{"compound": "AlRu2La2", "space_group": "No. 71", "method": "GGA-PBEsol", "energy of formation [eV per atom]": -0.34}
{"compound": "titanium nitride", "method": "SevenNet-l3i5 (machine-learned potential)", "volume [Å³ per atom]": 9.6, "experiment": "volume = 9.51 Å³/atom (diffraction)"}
{"compound": "Sn2GaFe3", "space_group": "No. 191", "system": "neutral Sn antisite on the Ga site, 36-atom simulation cell", "method": "OFR2", "remark": "doubtful", "net spin moment of the cell [μB]": 0.458, "largest spin moment on one atom [μB]": 2.106}
{"compound": "WMoS2Te2", "space_group": "No. 187", "system": "Bi atom occupying a Mo lattice site, substituted fraction x = 1/4", "method": "rev-vdW-DF2", "lattice constant a [Å]": 3.298, "lattice constant c [Å]": 14.29, "mean distance from the doped site to its 6 nearest neighbours [Å]": 3.116, "change in volume per atom [%]": 4.988}
{"compound": "V5SeS3", "space_group": "No. 8", "method": "HSE", "remark": "doubtful: it includes the strain energy of another functional's geometry", "energy of mixing from V5Se4 and V5S4 in the I4/m structure [meV/atom]": 3.932}
{"compound": "GaTi4Ge7", "space_group": "No. 5", "system": "neutral Ge-site vacancy (site 2 of 5), 48-atom simulation cell", "method": "r²SCAN+SOC", "density of states within about 0.4 eV of the Fermi level [states/eV per atom]": 0.365}
{"compound": "W2Ba3O9", "space_group": "No. 167", "system": "Ga atom occupying a W lattice site, substituted fraction x = 1/4", "method": "AM05", "net spin moment of the cell [μB]": 3, "largest spin moment on one atom [μB]": 0.602}
{"compound": "Mo2Ta2S3Se5", "space_group": "No. 156", "system": "neutral Ta antisite on the Mo site (site 2 of 2), 36-atom simulation cell", "method": "r²SCAN+rVV10", "density of states within about 0.4 eV of the Fermi level [states/eV per atom]": 0.449}
{"compound": "HgCd2Se3", "space_group": "No. 8", "method": "r²SCAN", "lattice constant a [Å]": 7.530, "lattice constant b [Å]": 13.04, "lattice constant c [Å]": 4.355}
{"compound": "ZnLa2Ca", "space_group": "No. 99", "method": "rev-vdW-DF2", "density of states within about 0.2 eV of the Fermi level [states/eV per atom]": 1.151, "mean Fermi velocity [10⁵ m/s]": 2.836}
{"compound": "A15 AuTa3", "space_group": "No. 223", "method": "HISS", "density of states within about 0.4 eV of the Fermi level [states/eV per atom]": 0.800}
{"compound": "La2YNi2B2N3", "space_group": "I4/mmm", "system": "S substituting for N (next to 1 B), 1 in 15", "method": "LDA", "density of states within about 0.4 eV of the Fermi level [states/eV per atom]": 0.386}